Calculations on RhNiAgIn3 (Amm2) (-1% biaxial strain parallel to (001)) with DFT (r2SCAN) yield a D(E) averaged from about 0.2 eV below to about 0.2 eV above EF of 0.401 states/eV per atom and a mean in-plane stress σ∥ (positive = tensile) of -2.038 GPa.

With PBEsol+U, we obtain for NiWS4 (P2/c) a D(E) averaged from about 0.4 eV below to about 0.4 eV above EF of 0.567 states/eV per atom.

Calculations on bismuth oxyselenide (I4/mmm) (uniaxial strain ∥ [100]: -0.75%) with PET-MAD-S 1.6 (machine-learned potential) yield a total energy per atom referenced to zero strain of 0.403 meV atom⁻¹ and a longitudinal stress in uniaxial tension (+) or compression (−) of -0.938 GPa.

Calculations on Cd6PbS3Te4 (R3m) with DFT (r2SCAN) yield a mass density of 5.510 g/cm^3, a nearest-neighbor distance averaged over all atoms of 2.696 Å, a unit-cell parameter a of 4.420 Å, a cell parameter along the c axis of 79.51 Å and a Pb-site bond length averaged over the 4 nearest neighbours of 3.121 Å.

With rVV10, we obtain for C12H16ZnN2S8 (C2/m) a volume per atom of 13 A^3/atom.

Calculations on In5Ga2SbN8 (P3m1) with DFT (r2SCAN) yield a D(E) averaged from about 0.4 eV below to about 0.4 eV above EF of 0.111 states/eV per atom.

With revTPSS, we obtain for Pb2H3I (P-3m1) a R(589 nm) of 39.45 %, a RI at 589 nm of 4.292, an Im(ñ) at 589 nm of 0.590, a RI at 193 nm of 1.095 and an Im(ñ) at 193 nm of 1.947.

Calculations on Ge3Sn2S2Te3 (R3m) with B1WC yield a calculated lowest direct bandgap of 0.942 eV.

With SOGGA, we obtain for ZnVO3 (C2/c) (ferromagnetic (001) planes stacked antiferromagnetically) a D(E) averaged from about 0.4 eV below to about 0.4 eV above EF of 0.550 states/eV per atom and a maximum local spin moment of 1.137 μ_B.

Calculations on Zr2Ti2IrCu (P4/mmm) with DFT (PBEsol) yield a D(E) averaged from about 0.2 eV below to about 0.2 eV above EF of 0.587 states/eV per atom.

Calculations on K2MgCl2I2 (I4/mmm) (P = 2 GPa) with optB88-vdW yield a volume per atom of 29 A^3/atom.

With hybrid DFT (HSE06), we obtain for TaWMo4RuIr (Pmm2) a D(E) averaged from about 0.2 eV below to about 0.2 eV above EF of 0.729 states/eV per atom.

Calculations on NbPt2Al (Fm-3m) (lattice parameters set to NbRu2Al values) with hybrid DFT (HSE06) yield a calculated energy band gap of 0.0 eV.

With hybrid DFT (HSE06), we obtain for MgSn3S2Se2 (R-3m) a D(E) averaged from about 0.2 eV below to about 0.2 eV above EF of 0.021 states/eV per atom.

Calculations on ZrWCoSi2 (I-4m2) (+1.5% biaxial strain parallel to (001)) with DFT (r2SCAN) yield a D(E) averaged from about 0.2 eV below to about 0.2 eV above EF of 0.622 states/eV per atom, a spin polarization P close to the Fermi level of -18.94 % and a maximum local spin moment of 1.433 μ_B.

With DFT (PBEsol), we obtain for MgZnAg4Si2S8 (Amm2) an E_f of -0.6 eV/atom.

With PET-MAD-S 1.6 (machine-learned potential), we obtain for Sn6N6TeS2 (P-31m) an E_f of 0.2 eV/atom.

Calculations on MnNi10 (C2/m) with vdW-DF2 yield a D(E) averaged from about 0.4 eV below to about 0.4 eV above EF of 1.463 states/eV per atom, a spin polarization P close to the Fermi level of -30.05 % and a maximum local spin moment of 2.911 μ_B.

Calculations on lithium indate (R-3m) with DFT (r2SCAN) yield an electron band mass of 0.34 m0.

With vdW-DF2, we obtain for chalcopyrite ZnGeAs2 (I-42d) (at 0.5 GPa) a GH of 30.18 GPa, an E_Hill of 74.70 GPa, an elastic stiffness constant C11 of 75.52 GPa, an elastic stiffness constant C12 of 33.05 GPa, an elastic stiffness constant C13 of 33.68 GPa and an elastic stiffness constant C33 of 75.16 GPa.

Calculations on MgPb3SnTe5 (R-3m) (R3m-ordered, unlike-pair fraction 14%) with MACE-MPA-0 (machine-learned potential) yield a GH of 20.50 GPa, an E_Hill of 52.32 GPa, a Γ-point frequency of the computational cell's topmost phonon branch of 192.5 cm-1, an E_rel (reference: R3m ordering, 29% unlike pairs) of 1.756 meV atom⁻¹, a Poisson's ratio (Voigt–Reuss–Hill average) of 0.276 and a longitudinal wave speed cL in a polycrystal of 3.073 km s⁻¹.

With PET-OMAD-S (machine-learned potential), we obtain for Cu4B4TeSSe6 (P1) an E_f of -0.1 eV/atom.

Calculations on ScNi (Pm-3m) with PET-OMAD-S (machine-learned potential) yield a GH of 46.70 GPa, an E_Hill of 122.8 GPa, an elastic stiffness constant C11 of 160.4 GPa, an elastic stiffness constant C12 of 85.93 GPa, an elastic stiffness constant C44 of 54.32 GPa and a Poisson's ratio (Voigt–Reuss–Hill average) of 0.315.

With r2SCAN-L, we obtain for CsGeN (P4/nmm) a directional harmonic mean hole mass ⟨1/mh*⟩⁻¹ of 2.382 m0.

With hybrid DFT (HSE06), we obtain for Mg2PdAu3Zn10 (Cm) a D(E) averaged from about 0.4 eV below to about 0.4 eV above EF of 0.243 states/eV per atom.

With DFT (PBEsol), we obtain for CsNaMgPb (Ama2) an E_f of -0.1 eV/atom.

With rVV10, we obtain for TiV2SnS8 (P2/m) a D(E) averaged from about 0.4 eV below to about 0.4 eV above EF of 0.542 states/eV per atom, a spin polarization P close to the Fermi level of 62.65 %, a GH of 24.12 GPa, an E_Hill of 60.86 GPa, a maximum local spin moment of 1.050 μ_B and a Poisson's ratio (Voigt–Reuss–Hill average) of 0.262.

With DFT (PBEsol), we obtain for MgPb2Zn3Te6 (Pmm2) a directional harmonic mean hole mass ⟨1/mh*⟩⁻¹ of 0.466 m0.

With DFT (r2SCAN), we obtain for La3Au2 (P4/mbm) a volume per atom of 29 A^3/atom.

With WC, we obtain for CuIn3 (Pm-3m) a D(E) averaged from about 0.2 eV below to about 0.2 eV above EF of 0.436 states/eV per atom and an average band velocity magnitude at EF of 12.94 10⁵ m/s.

When unstrained GaSe0.5S0.5 (alloy, layered hexagonal, P63/mmc) is measured, the highest zone-centre phonon is 340 cm⁻¹ (Raman spectroscopy). Calculations on Ga2SeS (R3m) (+1% biaxial strain in the (0001) plane) with rev-vdW-DF2 (remark: without LO-TO splitting) yield a highest optical phonon frequency at Γ of 320 cm-1.

Calculations on VW4S9Te (R3m) with PET-OMat-S (machine-learned potential) (remark: doubtful: it includes the strain energy of another functional's geometry) yield an E_f of -0.7 eV/atom.